First-principles data

compound  space group  functional  result  expt.
Ba2Hg(BO3)2  Pbcn  r2SCAN0  calculated smallest direct band-gap energy Eg,dir 5.14 eV; theoretical density 5.10 g/cm³; E_compound − E_competing phases 42 meV/atom  -
CsO3Ta  C2/m  HSE06  calculated smallest direct band-gap energy Eg,dir 5.19 eV; calculated band gap with SOC 5.02 eV; theoretical density 6.73 g/cm³; E_compound − E_competing phases 18 meV/atom  -
Ba7Fe2KNb3O24Ti3  P3m1  r2SCAN+U  calculated smallest direct band-gap energy Eg,dir 2.24 eV; calculated band gap with SOC 2.24 eV  -
O2Te  Fm-3m  HSE06  calculated smallest direct band-gap energy Eg,dir 3.66 eV; theoretical density 7.14 g/cm³; E_compound − E_competing phases 507 meV/atom  O2Te (alpha-O2Te (paratellurite), P41212): smallest direct gap 3.79 eV (powder, diffuse reflectance spectroscopy); O2Te (tetragonal, P41212): density 5.99 g/cm³ (298 K, X-ray density)
wurtzite-derived Mg2N3Sb  -  HSE06  calculated smallest direct band-gap energy Eg,dir 2.70 eV  -
MgO6PtTe  P321  HSE06  calculated smallest direct band-gap energy Eg,dir 2.65 eV; theoretical density 7.69 g/cm³; E_compound − E_competing phases 50 meV/atom  -
HgP2  P63/mmc  HSE06  calculated smallest direct band-gap energy Eg,dir 0.58 eV  -
CoH6Mg2  Cm  r2SCAN  calculated smallest direct band-gap energy Eg,dir 1.08 eV  -